formula; symmetry; functional; volume [Å³ per atom]; experimental value
Ti3V2C5; C2/m; GFN1-xTB (tight binding); 9; -
rhodium silicide Rh5Si3; Pbam; r2SCAN; 13; -
Ge5S2Se2Te; R3m; HSE06; 23; -
intermetallic Ti2TaMo3; P4mm; EAM (force field); 16; -
monoclinic ZrO2; P21/c; PBEsol; 12; volume = 11.70 Å³/atom (diffraction)
InGa3N2Sb2; Cm; r2SCAN; 20; -
β-LiAlH4; -; PBEsol; 8; LiAlH4 (P21/c): volume = 11.47 Å³/atom (diffraction)
intermetallic Cu5Al; P-62m; PET-OMAD-S (machine-learned potential); 12; -